Computed values

PBE predicts that Cu1 Nb1 (space group #187) has a volume of 15.7 Å³/atom.
LDA predicts that ScNbP2I2 (space group P2/m) (remark: doubtful: it includes the strain energy of another functional's geometry) has a formation energy of -0.73 eV/atom.
PBE gives ZrTi4N5 (space group Immm) (+1% biaxial strain in the (001) plane) a volume of 10.3 Å³/atom.
PBE predicts that delafossite AgTaN2 (-0.5% biaxial strain in the (11-20) plane) (remark: doubtful) has a mean electron effective mass of 0.34 m_e.
PBEsol predicts that Pd1 Pt3 Si4 (space group #38) (+1% uniaxial strain along [010]) has a volume of 14.3 Å³/atom.
PBEsol gives Fe3 Mn3 Sn2 (space group #187) a volume of 13.2 Å³/atom.
PBEsol predicts that Ge1 Li4 O8 Si1 Zn2 (space group #6) (remark: doubtful) has a hole mass (harmonic mean over directions) of 2.740 m_e.
GW (G₀W₀@LDA) gives 1T-HfS2 a calculated smallest direct gap of 2.800 eV.
r2SCAN predicts that Li2SiO3 (space group Cmc21) has a mean electron effective mass of 0.57 m_e.
GFN1-xTB (tight binding) gives C1 Ge1 Si2 (space group #156) (+2% biaxial strain in the (10-10) plane, other dimensions held) a density of states within about 0.2 eV of the Fermi level of 0.057 states/eV per atom, an energy relative to the unstrained cell of 11.19 meV/atom and a mean in-plane stress, positive in tension of 5.107 GPa.
r2SCAN predicts that Ge1 Na2 S4 Sr1 (space group #121) (-3% uniaxial strain along [001]) has a calculated smallest direct gap of 3.018 eV. Experiment gives unstrained Ge1 Na2 S4 Sr1 (R3c) a band gap of 3.8 eV (powder, optical absorption edge).
PBE gives V3Ga2C (space group P4132) a formation energy of -0.38 eV/atom.
vdW-DF-cx gives AuCu3-type ScIn3 (space group #221) a volume of 22.5 Å³/atom. Experimentally, it has a volume of 22.18 Å³/atom (diffraction).
PBEsol predicts that La1 O4 Sc1 Sr1 (space group #107) has a formation energy of -3.37 eV/atom.
WC gives Fe2 Mn1 Ni9 (space group #164) (-0.75% biaxial strain in the (0001) plane) a density of states within about 0.4 eV of the Fermi level of 0.836 states/eV per atom, a spin polarisation near the Fermi level of -31.22 % and a largest spin moment on one atom of 3.064 μB.
PBE predicts that Pr3CdC (space group Pm-3m) has a formation energy of -0.25 eV/atom.
PBE+D3(BJ) gives ordered Mo0.25W0.75S2 (space group #44) (-3% biaxial strain in the (010) plane) a lattice constant a of 3.058 Å, a lattice constant b of 24.47 Å, a lattice constant c of 5.297 Å, a density of 7.573 g/cm³, a mean distance to the nearest neighbour of 2.387 Å and a shortest distance from Mo to its first shell of neighbours of 2.383 Å.
PBEsol predicts that Ga1 Mg1 Na1 O3 (space group #15) has a volume of 11.7 Å³/atom.
PBE gives ordered Ge0.5Si0.5O2 (space group #65) (+1.5% uniaxial strain along [100]) a calculated band gap of 2.63 eV.
PBE predicts that cubic SrTiO3 (+1.5% uniaxial strain along [001], other dimensions held) (remark: without LO-TO splitting) has a highest zone-center phonon frequency of 501 cm-1. As measured, unstrained SrTiO3 (cubic perovskite, Pm-3m) has a highest zone-centre phonon of 546 cm⁻¹ (earlier experimental reports).
LDA predicts that La1 Nb1 O6 Pb2 (space group #25) has a density of 7.492 g/cm³, a mean distance to the nearest neighbour of 2.068 Å, a lattice constant a of 3.932 Å, a lattice constant b of 7.875 Å, a lattice constant c of 5.312 Å and a mean distance from the La site to its 5 nearest neighbours of 2.292 Å.
PBE predicts that Ga3 O6 Ti1 (space group #146) has a density of 5.631 g/cm³, a mean distance to the nearest neighbour of 1.965 Å, a lattice constant a of 5.115 Å, a lattice constant c of 13.78 Å and a mean distance from the Ga site to its 6 nearest neighbours of 2.051 Å.
RPBE predicts that a 2D sheet of Mg1 O2 Pb1 (+1.5% biaxial strain in its plane) (remark: doubtful) has an ionization energy of 4.45 eV.
LDA gives Al2 Cu4 Pt1 (space group #160) a density of states within about 0.2 eV of the Fermi level of 0.334 states/eV per atom.
PET-OMat-S (machine-learned potential) gives Ni1 O4 Sc2 (space group #139) a volume of 11.2 Å³/atom.
HSE06@PBE gives anatase HfO2 (+1% biaxial strain in the (001) plane) a calculated smallest direct gap of 6.458 eV. Experiment gives unstrained HfO2 (monoclinic, P21/c) a smallest direct gap of 5.61 eV (powder, 300 K, diffuse reflectance).
PBE gives GePN3 (space group Amm2) (on the lattice of SnPN3) a mean distance to the nearest neighbour of 1.768 Å and a mean distance from the Ge site to its 5 nearest neighbours of 2.038 Å.
PBE gives tetragonal rutile VO2 (spins alternating (110) planes) a net magnetic moment of 0.00 μB/atom.
PBE gives ordered Mg0.5Zn0.5O (space group #8) (+3% uniaxial strain along [010]) a lattice constant a of 10.81 Å, a lattice constant b of 3.372 Å, a lattice constant c of 11.10 Å, a density of 4.084 g/cm³, a mean distance to the nearest neighbour of 1.994 Å and a shortest distance from O to its first shell of neighbours of 1.986 Å.
HSE06@PBE predicts that RbTlBi2O4 (space group C2) has a calculated smallest direct gap of 3.237 eV.
PET-MAD-S 1.6 (machine-learned potential) gives AuBiPF (space group P3m1) (remark: doubtful: it includes the strain energy of another functional's geometry) a formation energy of -0.50 eV/atom.
PBEsol gives ordered Cd0.5Zn0.5S (space group #156) (+0.5% biaxial strain in the (0001) plane) a lowest optical phonon at the zone centre (negative if imaginary) of 35.21 cm⁻¹.